First-principles data

Ge$_2$NI, sheet; HSE06@PBE; calculated VBM–CBM gap 1.41 eV
CoBrCl, sheet; PBE+U; calculated VBM–CBM gap 2.55 eV
tetragonal Li$_6$O$_2$ClBr (P4/mmm), under uniaxial strain of +1.2% in the [001] direction; HSE06@PBE; calculated VBM–CBM gap 6.09 eV
InGaAl2O6 (P-3m1); DFT-PBEsol; calculated VBM–CBM gap 2.62 eV
rhombohedral SnCdTe$_2$ (R$\bar{3}$m), at a pressure of 3 GPa; DFT-PBE; calculated VBM–CBM gap 0.00 eV
GaAl2BN4 (Cm); GW (G0W0@PBE); calculated VBM–CBM gap 4.33 eV
YInSi2O7 (C2); DFT-PBE; calculated VBM–CBM gap 3.65 eV
rutile GeO$_2$, at a pressure of 5 GPa; DFT-PBE; calculated VBM–CBM gap 1.48 eV; vs experiment: GeO2 (rutile, P42/mnm) at ambient pressure: band gap 4.68 eV (10 K, optical absorption)
orthorhombic Mg$_2$Sn$_2$STe$_3$ (Pmmm); DFT-PBE; calculated VBM–CBM gap 0.00 eV
Co (Fmmm); LDA (VWN) (remark: not the ground state); calculated VBM–CBM gap 0.00 eV; vs experiment: Co (phase not stated): band gap 0 eV (a metal, no gap)
tetragonal HfZr$_2$TiO$_8$ (I$\bar{4}$2m), +3% [100] uniaxial strain, lateral dimensions fixed; mBJ; calculated VBM–CBM gap 4.27 eV
trigonal YAl$_5$N$_6$ (P$\bar{3}$m1); DFT-PBEsol; calculated VBM–CBM gap 0.23 eV
cubic Na$_3$LiI$_4$ (P$\bar{4}$3m); GW (G0W0@PBEsol); calculated VBM–CBM gap 6.06 eV
monoclinic SbOF (P2$_1$/c); DFT (LDA); calculated VBM–CBM gap 2.88 eV
trigonal In$_3$Ga$_4$AlS$_8$ (P3m1), fixed In$_3$Ga$_4$AlSe$_8$ cell; HSE06@PBE; calculated VBM–CBM gap 1.26 eV
In2Ga3P3As2 (Cm), -1.5% biaxial strain in the (100) plane; DFT (LDA); calculated VBM–CBM gap 0.36 eV
InGaAlN3 (P3m1), -0.75% biaxial strain in the (0001) plane; HSE06@PBE; calculated VBM–CBM gap 1.80 eV
monoclinic Mn$_3$SSe$_2$ (C2/m); DFT-PBE; calculated VBM–CBM gap 0.46 eV
tetragonal AgNbO$_3$ (P4/mbm), biaxially strained by +2% in the (001) plane; HSE06@PBE; calculated VBM–CBM gap 2.91 eV; vs experiment: unstrained AgNbO3 (phase not stated): band gap 2.9 eV
2H-WSSe, at a pressure of 1 GPa; rev-vdW-DF2; calculated VBM–CBM gap 0.82 eV; vs experiment: WSSe (P3m1): optical gap 1.9 eV (film, 1 layer, 0 K, photoluminescence)
rhombohedral SrZrPt$_2$Bi$_2$ (R3m), biaxially strained by +1.5% in the (0001) plane; r²SCAN+rVV10; calculated VBM–CBM gap 0.00 eV
O3-NaCoO2 (R-3m); DFT-PBEsol; calculated VBM–CBM gap 0.83 eV
2H-SiC; PBE0@PBE; calculated VBM–CBM gap 3.84 eV; vs experiment: band gap 3.3 eV (2H)
trigonal Ga$_3$P$_2$As (P3m1); DFT-r2SCAN; calculated VBM–CBM gap 1.65 eV
rock salt PbSe (Fm$\bar{3}$m); HSE06@PBE; calculated VBM–CBM gap 0.76 eV; vs experiment: band gap 0.27 eV (cubic, 300 K)
cubic SrRu$_2$HfO$_6$ (Fm$\bar{3}$m); DFT-PBEsol; calculated VBM–CBM gap 0.00 eV
orthorhombic Ba$_2$SnTiO$_6$ (Amm2); DFT-HSE06; calculated VBM–CBM gap 3.77 eV
Al2AsSb (Cm), Cm order with 61% unlike pairs; DFT-r2SCAN; calculated VBM–CBM gap 1.29 eV
hexagonal Au$_2$HgSn (P$\bar{6}$m2); DFT (LDA); calculated VBM–CBM gap 0.00 eV
orthorhombic GeF$_2$ (P2$_1$2$_1$2$_1$), biaxially strained by +0.5% in the (100) plane; HSE06@PBE; calculated VBM–CBM gap 5.16 eV
Al4PAs3 (R3m); PBE0; calculated VBM–CBM gap 2.84 eV
cubic AlP; WC; calculated VBM–CBM gap 1.50 eV; vs experiment: band gap 2.45 eV (300 K, indirect absorption edge)